Calculated properties

| formula | symmetry | system | experiment | functional | remark | result |
|---|---|---|---|---|---|---|
| ordered Sn0.25Ge0.5Si0.25O2 | Imm2, orthorhombic | 12 GPa | - | HSE06@PBE | - | theoretical minimum direct band gap 4.309 eV |
| rock salt cadmium telluride | - | - | CdTe (F-43m): volume 34.01 Å³/atom (diffraction) | r²SCAN | - | cell volume per atom 28.2 Å³/atom |
| ordered Sb2Se0.5Te2.5 | R-3m, rhombohedral | biaxially strained by -0.75% in the (001) plane | - | HSE | doubtful: the step to a band edge, which was taken from another method's bands, may not hold here | theoretical bandgap energy 0.00 eV |
| MoSeTe | - | isolated sheet | - | r²SCAN | doubtful | CBM depth below vacuum 4.40 eV |
| InGaAsP | Pmm2 | - | - | GGA-PBEsol | - | arithmetic mean of the Voigt and Reuss shear moduli 36.49 GPa; Young's modulus (Voigt–Reuss–Hill average) 92.76 GPa |
| TiGaO3 | R3c, rhombohedral | - | - | LDA | - | theoretical bandgap energy 0.00 eV |
| Sr2AsH | P4/mmm | -1% biaxial strain in the (001) plane | - | GGA-PBE | - | cell volume per atom 26.2 Å³/atom |
| FeTaS4 | P-6m2, hexagonal | - | - | PBE+D3(BJ) | - | N(E) within ~0.2 eV of E_F 0.637 states/eV per atom; spin polarisation of the electronic states near the Fermi level -16.31 %; highest spin moment of any atom 1.508 μ_B |
| Cu5Sn | P-6m2, hexagonal | - | - | revPBE | - | N(E) within ~0.2 eV of E_F 0.324 states/eV per atom |
| L12 Fe3Ga | Pm-3m | - | - | WC | - | net magnetic moment μ 1.75 Bohr magnetons per atom |
| Ta2MoRu3Si3 | Amm2 | - | - | r²SCAN | - | cell volume per atom 14.4 Å³/atom |
| PbZnTiS4 | R3m | - | - | LDA | - | theoretical bandgap energy 0.00 eV |
| monoclinic nickel diphosphide | C2/c, monoclinic | biaxially strained by +0.8% in the (100) plane | unstrained NiP2 (C2/c): volume 14.59 Å³/atom (diffraction) | LDA | - | cell volume per atom 14.0 Å³/atom |
| ordered Al0.5In0.5N | Pm, monoclinic | - | - | MS2 | doubtful: it includes the strain energy of another functional's geometry | formation energy -0.41 eV/atom |
| TiVGe4 | F222, orthorhombic | - | - | GGA-PBEsol | - | d_max from V to its first coordination shell 2.832 Å |
| SrHfMoO6 | F-43m, cubic | - | - | GW (G₀W₀@PBE) | - | theoretical bandgap energy 2.25 eV |
| PbSnF2I2 | P4mm, tetragonal | - | - | LDA | without LO-TO splitting | highest Γ-point phonon frequency 265 cm-1 |
| In2GaPSb2 | P3m1, trigonal | fixed In2GaAsSb2 cell | - | HSE | - | theoretical bandgap energy 0.00 eV |
| Mo2C | Pbcn | +2% biaxial strain in the (001) plane | - | MACE-MPA-0 (machine-learned potential) | - | cell volume per atom 12.6 Å³/atom |
| Cr2GaAs | P2_1, monoclinic | applied [100]–[010] shear of +4.5% | - | GGA-PBEsol | - | mean nearest-neighbour (NN) spacing 2.384 Å; minimum first-shell coordination distance d_min of Ga 2.425 Å; d_max from Ga to its first coordination shell 3.033 Å |
| SiC | P-6m2 | - | SiC (phase not stated): shear modulus 179 GPa (ceramic, 293 K, sintered); SiC (α, P63mc): Young's modulus 410 GPa (ceramic of density 3.10 g/cm3) | GGA-PBEsol | - | arithmetic mean of the Voigt and Reuss shear moduli 157.8 GPa; Young's modulus (Voigt–Reuss–Hill average) 374.7 GPa; elastic stiffness coefficient c11 475.2 GPa; elastic stiffness coefficient c12 90.63 GPa; elastic stiffness coefficient c13 33.48 GPa |
| In2ScAlO6 | Cm, monoclinic | under uniaxial strain of -3% in the [100] direction | - | GGA-PBE | - | d_max from Al to its first coordination shell 2.316 Å; ⟨ε_⊥⟩ 1.342 % |
| KLaSn2O6 | P4/mmm, tetragonal | biaxially strained by +2% in the (001) plane | - | HSE06@PBE | - | theoretical bandgap energy 2.82 eV |
| ordered TiGa0.5Al0.5 | P4/mmm, tetragonal | under uniaxial strain of +3% in the [110] direction | - | LDA | - | N(E) within ~0.2 eV of E_F 0.845 states/eV per atom; average Fermi velocity 3.431 10⁵ m/s |